silicon dioxide (SiO$_{2}$) [I4/mmm], at 3 GPa; DFT (PBEsol) (remark: doubtful); harmonic average of the effective mass of holes over crystal directions: 2.016 m0
Al2AsSb [P-4m2], +2% biaxial strain in the (001) plane; DFT-LDA; calculated VBM–CBM gap: 0.54 eV
LiPtAl$_{2}$ [Fm-3m]; DFT (PBEsol); electronic DOS in a window of about ±0.2 eV centered on the Fermi energy: 0.240 states/eV per atom; average v$_{F}$: 10.01 10⁵ m/s
ordered In$_{0.5}$Ga$_{0.5}$As [P3m1], on the lattice of InGaP2; HSE06 hybrid DFT; calculated lowest direct band-gap energy E$_{dir}$: 0.871 eV [experimental value: unstrained In0.5Ga0.5As (alloy, F-43m): band gap 0.81 eV]
ordered Ga$_{0.25}$Al$_{0.75}$N [Pm]; HSE06@PBE; calculated lowest direct band-gap energy E$_{dir}$: 4.905 eV [experimental value: Ga0.25Al0.75N (alloy, P63mc): band gap 5.2 eV (film, doped, 295 K, photoluminescence)]
ordered Sn$_{0.375}$Si$_{0.125}$Ge$_{0.5}$ [R3]; revTPSS; electronic DOS in a window of about ±0.2 eV centered on the Fermi energy: 0.329 states/eV per atom
AlB5As6 [Amm2]; rev-vdW-DF2; calculated density: 3.735 g/cc; average nearest-neighbor distance: 1.994 Å; lattice parameter b: 3.480 Å; lattice parameter c: 18.45 Å; d$_{avg}$ (As site to first-shell neighbours): 1.993 Å
Pb$_{2}$AlNbO$_{6}$ [P4/mmm]; SevenNet-0 (machine-learned potential); elastic modulus C$_{44}$: 87.72 GPa; Poisson's ratio (Hill): 0.281; longitudinal sound velocity v$_{l}$ (polycrystalline): 5.865 km s⁻¹; transverse sound velocity v$_{t}$ of the polycrystalline aggregate: 3.236 km s⁻¹; Debye temperature from elastic wave velocities: 460.4 K
TiGeSi2O8 [Immm], -2% biaxial strain in the (100) plane; HSE06 hybrid DFT; calculated lowest direct band-gap energy E$_{dir}$: 3.420 eV
scandium aluminate (ScAlO$_{3}$) [R3m], +2% uniaxial strain along [11-20]; PET-MAD-S 1.6 (machine-learned potential); volume: 10.4 Å3/atom [experimental value: unstrained ScAlO3 (Pnma): volume 9.30 Å³/atom (diffraction)]
K$_{2}$BaSnO$_{4}$ [C2/m]; HSE06@PBE; calculated lowest direct band-gap energy E$_{dir}$: 3.388 eV
InGa$_{5}$N$_{6}$ [Cm]; rSCAN; calculated VBM–CBM gap: 1.67 eV
CsCu2Cl3 [Cmcm], +4.5% biaxial strain in the (001) plane; GLLB-SC; electron band mass: 0.54 m0
Ti [Fm-3m]; GFN1-xTB (tight binding); volume: 18.3 Å3/atom [experimental value: Ti (P63/mmc): volume 17.64 Å³/atom (diffraction)]
Cr$_{2}$Nb$_{4}$C$_{3}$ [P-3m1]; PET-OMat-S (machine-learned potential); elastic modulus C$_{44}$: 58.75 GPa; Poisson's ratio (Hill): 0.322; longitudinal sound velocity v$_{l}$ (polycrystalline): 6.542 km s⁻¹; transverse sound velocity v$_{t}$ of the polycrystalline aggregate: 3.351 km s⁻¹; Debye temperature from elastic wave velocities: 476.4 K
Pb$_{2}$TiNbO$_{6}$ [P4/mmm]; DFT (PBE); electronic DOS in a window of about ±0.2 eV centered on the Fermi energy: 0.234 states/eV per atom